DFT results

CdCl2-type CoCl₂, under uniaxial strain of -0.8% in the [112̄0] direction
functional: LDA (VWN)
net magnetization: 1.00 μ_B/atom

Li₃LaPSb (P3m1, No. 156)
functional: PBE
average electron effective mass: 0.35 m_0

In₂PSb (P4̄m2, No. 115)
functional: PET-MAD-S 1.6 (machine-learned potential)
C44: 33.12 GPa
VRH Poisson's ratio: 0.295
Vickers hardness (empirical model): 3.776 GPa
polycrystalline longitudinal sound velocity: 4.039 km/s
transverse elastic wave velocity in the polycrystal: 2.176 km/s
Debye temperature ΘD from the average sound velocity: 232.6 K

Al2PAs (F-43m)
functional: r2SCAN
average electron effective mass: 0.32 m_0

MgZnO2 (R-3m)
functional: SevenNet-l3i5 (machine-learned potential)
V/N: 9.9 Å³ per atom

Hf5Zr5Pt6 (Amm2), +0.5% biaxial strain in the (001) plane
functional: r2SCAN
longest Zr–X distance (X = first-shell neighbor): 3.454 Å
strain along the (001) plane normal: -0.459 %

LiAgS₂ (Pnnm, No. 58), under uniaxial strain of +0.75% in the [001] direction
functional: LDA
theoretical smallest direct gap: 0.745 eV

WGe₂ (I4/mmm, No. 139)
functional: PW91
density of electronic states g(E) within roughly 0.2 eV on either side of the Fermi level: 0.301 states/eV per atom
average band velocity magnitude at EF: 4.574 10⁵ m/s

Zn₂HgS₂Te (P3m1, No. 156)
functional: Stillinger-Weber (force field)
polycrystalline shear modulus in the Voigt-Reuss-Hill approximation: 25.02 GPa
VRH Young's modulus: 68.87 GPa
C11: 141.8 GPa
C12: 79.06 GPa
C13: 73.04 GPa
C33: 109.5 GPa

TiNbAl6 (C2/m)
functional: MACE-MPA-0 (machine-learned potential)
polycrystalline shear modulus in the Voigt-Reuss-Hill approximation: 99.16 GPa
VRH Young's modulus: 241.2 GPa

Ruddlesden-Popper Sr₂ZrO₄ (I4/mmm, No. 139)
functional: PBEsol
hole effective mass mh* harmonically averaged over directions: 1.482 m_0

rocksalt TbAs, under uniaxial strain of -0.5% in the [110] direction
functional: r2SCAN
remark: doubtful: the cell isn't fully relaxed
density of electronic states g(E) within roughly 0.2 eV on either side of the Fermi level: 0.061 states/eV per atom
DOS spin polarization near EF: 60.58 %
maximum local spin moment: 5.829 μ_B
total energy per atom referenced to zero strain: 1.497 meV atom⁻¹
uniaxial stress σ (positive in tension): -1.458 GPa
experiment: unstrained TbAs (Fm-3m): ordered moment = 7.7 μB (powder, for Tb, neutron diffraction)